{"formula": "Y₄CdIn₃", "sg": "P4/mmm, tetragonal", "xc": "r2SCAN meta-GGA", "λ⟨ω²⟩ (r2SCAN, with any SOC correction) [meV²]": 39, "logarithmic average phonon frequency ω_log in r2SCAN, including any spin-orbit correction [meV]": 10.0}
{"formula": "Cd₂SnGeP₄", "sg": "I4̄, tetragonal", "xc": "r2SCAN meta-GGA", "remark": "without LO-TO splitting", "ω_max(Γ) [cm⁻¹]": 365}
{"formula": "TiIr3Al2", "sg": "P-3m1", "xc": "r2SCAN, from the optical spectrum", "Drude plasma energy ħω_p [eV]": 3.04}
{"formula": "HfZrN", "sg": "Cmmm", "xc": "r2SCAN, from the Fermi surface", "⟨ħω_p⟩ [eV]": 4.01}
{"formula": "ErInO3", "sg": "P63cm", "xc": "HSE06 hybrid DFT", "remark": "4f moments left out", "total magnetic moment per atom [μB per atom]": 0.00}
{"formula": "AlSb", "sg": "P6₃/mmc, hexagonal", "xc": "r2SCAN+rVV10", "total magnetic moment per atom [μB per atom]": 0.00}
{"formula": "HfZrTi₂P₂", "sg": "Pmc2₁, orthorhombic", "xc": "r2SCAN meta-GGA", "remark": "the magnetic order is undecided", "largest atom-resolved magnetic moment [μ_B]": 0.20, "magnetisation μ0M [T]": 0.06, "spin polarization ratio at the Fermi energy (absolute value) [%]": 42, "energy advantage of parallel spin alignment over the best alternative arrangement [meV per magnetic atom]": 1}
{"formula": "Zr2Te3", "sg": "P-31c", "xc": "r2SCAN meta-GGA", "hyperbolic window width ΔE [eV]": 0.09, "C*ab": 4, "CIELAB lightness": 65, "a* value": 4, "yellowness (b*)": 1, "lowest principal plasma energy [eV]": 0.75}
{"formula": "wurtz-stannite Li₂CdGeS₄", "xc": "r2SCAN meta-GGA", "bulk elastic modulus [GPa]": 42}
{"formula": "HgZnSeS", "sg": "R3m, rhombohedral", "xc": "r2SCAN, Reuss's bound at 300 K", "BR (300 K, r2SCAN) [GPa]": 59.8}
{"formula": "TaNi4Al3", "sg": "R-3m", "case": "(01-18) surface, no spin", "xc": "r2SCAN meta-GGA", "surface formation energy [J m⁻²]": 1.79}
{"formula": "BeZnSi₂As₄", "sg": "I4̄, tetragonal", "case": "temperature: 300", "xc": "HSE06 hybrid DFT", "maximum directional lattice thermal conductivity κ_lat at T = 300 K (BTE with HSE06 force constants) [W m⁻¹ K⁻¹]": 40.64, "Tr(κL)/3 of the isotope-pure crystal at 300 K from the phonon Boltzmann equation with HSE06 [W m⁻¹ K⁻¹]": 41.37, "four-phonon scattering fraction for heat-carrying phonons at 300 K (BTE, HSE06) [%]": 8.7, "phonon mean free path at 50% cumulative lattice thermal conductivity at 300 K (BTE, HSE06) [nm]": 441.5, "a-axis lattice thermal conductivity at 300 K (BTE, HSE06) [W m⁻¹ K⁻¹]": 40.64, "HSE06-BTE κl ∥ b at 300 K [W m⁻¹ K⁻¹]": 40.64}
{"formula": "Nb₂SnC MAX phase(101̄0) surface", "sg": "P6₃/mmc, hexagonal", "xc": "r2SCAN meta-GGA", "WF [eV]": 3.72}
{"formula": "Rb₂Sb₃Te₆", "sg": "C2/m, monoclinic", "case": "wavelength: 633, thickness: 10", "xc": "r2SCAN+rVV10", "lowest principal plasma energy [eV]": 0.47, "second-highest principal plasma energy divided by the highest": 0.98, "reflectance R at λ = 633 nm [%]": 44, "Q_LSP (−ε′/ε″) at 633 nm": 0.00, "CIELAB lightness": 74, "a* value": -2}
{"formula": "In2SbAs", "sg": "P-4m2", "xc": "HSEsol", "theoretical minimum vertical gap between the valence and conduction bands [eV]": 0.14, "theoretical Eg (with SOC) [eV]": 0.00, "crystallographic density Dx [g/cm3]": 5.76, "E_compound − E_competing phases [meV atom⁻¹]": 25, "observed": "InAs0.50Sb0.50 (alloy, zinc blende, F-43m): band gap 0.11 eV (film, 5 K, magneto-infrared transmission)"}
{"formula": "Mg₂SiO₄", "sg": "Fd3̄m, cubic", "xc": "Boltzmann equation in r2SCAN", "proportion of the phonon thermal conductivity due to interband tunnelling at 300 K in r2SCAN [%]": 1.95, "r2SCAN Boltzmann-transport lattice thermal conductivity anisotropy (highest/lowest direction) at 300 K": 1.00, "smallest eigenvalue of the κL tensor at 300 K (r2SCAN-BTE) [W m⁻¹ K⁻¹]": 33.37, "mean fractional phonon linewidth ⟨Γ/ω⟩ at T = 300 K from r²SCAN [%]": 0.8, "average lattice thermal conductivity at 300 K from the Boltzmann transport equation with r2SCAN [W m⁻¹ K⁻¹]": 33.37, "observed": "Mg2SiO4 (forsterite, Pnma): thermal conductivity 5.03 W/(m K) (293 K)"}